Calculated properties

formula; symmetry; system; theory; remark; result; experiment
TaNb2Bi3; Cm; -; PBE; -; lowest optical phonon at the zone centre (negative if imaginary) 53.54 cm⁻¹; -
B2 TiZn; Pm-3m; -; LDA; -; volume 14.4 Å³ per atom; -
Sn2Mo2Se3Te5; P3m1; -; HSEsol; -; calculated band gap 0.00 eV; -
cubic perovskite BaTiO3; -; +1% [110] uniaxial strain, lateral dimensions fixed; r2SCAN; doubtful; hole mass (harmonic mean over directions) 1.198 m_e; -
TiNiSi; F-43m; +0.8% uniaxial strain along [111]; PET-MAD-S 1.6 (machine-learned potential); -; volume 14.2 Å³ per atom; unstrained TiNiSi (Pnma): volume 13.19 Å³/atom (diffraction)
MnNiP; P-62m; -; LDA; -; magnetic moment 0.82 μB per atom; -
Nb3Zr2N5; R-3m; -; PET-OMat-S (machine-learned potential); -; volume 11.5 Å³ per atom; -
Zr2V; P-6m2; -; revPBE; doubtful: it includes the strain energy of another functional's geometry; formation energy 0.27 eV per atom; -
LaTe3; -; ultrathin sheet; PBE; -; density of states within about 0.2 eV of the Fermi level 0.218 states/eV per atom; -
Zn2STe; R3m; -; MACE-MPA-0 (machine-learned potential); -; volume 24.7 Å³ per atom; -
Nb2RuCu; P4/mmm; -; rev-vdW-DF2; -; volume 15.4 Å³ per atom; -
SrCrI6O18; R3; -; PBE+U; -; formation energy -1.16 eV per atom; -
Bi2Sb2Se3Te3; Cm; at 3 GPa; PBE+D3(BJ); -; "lattice constant a 19.09 Å; lattice constant b 4.136 Å; lattice constant c 7.164 Å; density 7.580 g/cm³; mean distance to the nearest neighbour 2.891 Å; shortest distance from Bi to its first shell of neighbours 2.846 Å"; -
YSc2InN4; R-3m; -; r2SCAN; doubtful: it includes the strain energy of another functional's geometry; formation energy -1.55 eV per atom; -
BaSrTi2O6; P4/mmm; (100) biaxial strain, ε = +2.4%; CHGNet 0.3.0 (machine-learned potential); -; "energy relative to the unstrained cell 12.08 meV/atom; mean in-plane stress, positive in tension 6.201 GPa"; -
Al2CS; P3m1; -0.8% biaxial strain in the (11-20) plane; SCAN; -; calculated band gap 1.95 eV; -
Ta2NbCN2; Pm; -; PBE; -; density of states within about 0.4 eV of the Fermi level 0.238 states/eV per atom; -
HfTiO4; P21212; -3% biaxial strain in the (001) plane, other dimensions held; PET-OMat-S (machine-learned potential); -; "energy relative to the unstrained cell 32.00 meV/atom; mean in-plane stress, positive in tension -15.81 GPa"; -
rock-salt CrN; -; -; PBEsol; not the ground state; "density of states within about 0.2 eV of the Fermi level 1.162 states/eV per atom; mean Fermi velocity 2.500 10⁵ m/s; spin polarisation near the Fermi level 55.75 %; shear modulus (Hill average) 97.50 GPa; Young's modulus (Hill average) 251.8 GPa; elastic constant C11 432.3 GPa"; "Young's modulus 400 GPa (298 K); CrN (Fm-3m): C11 540 GPa (film, X-ray diffraction strain analysis of a polycrystalline coating)"
HfPtSe4; P2/m; -; rVV10; -; bulk modulus 38 GPa; -
InGaN2; P3m1; -; PET-OMat-S (machine-learned potential); -; lowest optical phonon at the zone centre (negative if imaginary) 111.5 cm⁻¹; -
PtNiSi2; Pmc21; (010) biaxial strain, ε = +2.4%; PBE; -; calculated band gap 0.00 eV; -
rock-salt ZrC; Fm-3m; -; PBE; -; "density of states within about 0.2 eV of the Fermi level 0.154 states/eV per atom; mean Fermi velocity 5.645 10⁵ m/s; shear modulus (Hill average) 163.5 GPa; Young's modulus (Hill average) 394.0 GPa; elastic constant C11 462.1 GPa; elastic constant C12 102.6 GPa"; shear modulus 178 GPa (B1, 300 K), Young's modulus 390 GPa (293 K), C11 472 GPa (rock salt, single crystal), C12 98.7 GPa (single crystal, 298 K, carbon-deficient, ZrC0.89 to ZrC0.94)
Ag4CuInSn2; Pm; -3% biaxial (010) strain at constant perpendicular cell length; PBE; -; "density of states within about 0.2 eV of the Fermi level 0.305 states/eV per atom; mean in-plane stress, positive in tension -4.975 GPa"; -